Simulation summary

Within HISS, the (100) surface of KNaMoO2F4 in P4/nmm (12.0 Å film) (remark: doubtful: the cells may differ in a second way, such as a distortion that only some of them made, so their differences needn't come from the stated change) is found to have a computed direct band gap of 5.355 eV.
Within r²SCAN, the neutral Vac_Sn defect (5-fold site) in Sn4CuAu2 in C2/m, monoclinic (28-atom supercell, elemental reference states) is found to have a formation energy E_f of 1.22 eV.
SnPb4S5(010) surface in C2/m, monoclinic (8.3-Å-thick slab) was studied in r²SCAN, where its E_surf equals 0.23 J/m^2.
The neutral La_Sc defect (next to 12 Al, 3 La and 1 Sc) in Al8Sc3La in P3m1, trigonal (36-atom supercell) was studied in LDA, where its mean density of states in a window of roughly ±0.4 eV centred on EF equals 0.574 states/eV per atom.
Within r²SCAN, hexagonal VCsCl3 (remark: not the ground state) is found to have an atomic volume of 28.3 Å^3/atom. In experiments on it, the volume is 26.79 Å³/atom (diffraction).
Within r2SCAN+SOC, vanadium replacing Hf (4-fold site) in Ti6Hf2C5 in Cm, monoclinic (substitution level 1/4) is found to have a mean density of states in a window of roughly ±0.4 eV centred on EF of 0.461 states/eV per atom.
Within PBEsol, the Ni_Nb defect in WC-type NbN in P-6m2, hexagonal (substitution level 1/18) is found to have a mean density of states in a window of roughly ±0.4 eV centred on EF of 0.205 states/eV per atom.
A sheet of CuB2C8N8 was studied in HISS, where its EA equals 5.60 eV.
A neutral Ga-on-P antisite (next to 1 Ga and 3 In) in InGaP2 in P3m1 (36-atom cell) was studied in r²SCAN, where its computed energy separation between the highest filled and lowest empty states equals 0.000 eV.
Zn2CdMg2Se5(100) surface in I-4m2, tetragonal (6.2-Å-thick slab) was studied in HSE06, where its E_surf equals 0.43 J/m^2.
CoIrGe2(110) surface in Fm-3m, cubic (8.5-Å-thick slab) was studied in SCAN+rVV10, where its computed band gap equals 0.00 eV.
The W_Ti defect (next to 8 Ga and 4 Ti) in Ga5Ti3 in Pmmm, orthorhombic (substitution level 1/12) was studied in r²SCAN, where its lattice constant a equals 3.809 Å, its unit-cell parameter b equals 3.993 Å, its c-axis length equals 8.091 Å, its average nearest-neighbor distance at the 12-coordinate dopant site equals 2.798 Å and its change in average atomic volume equals -0.425 %.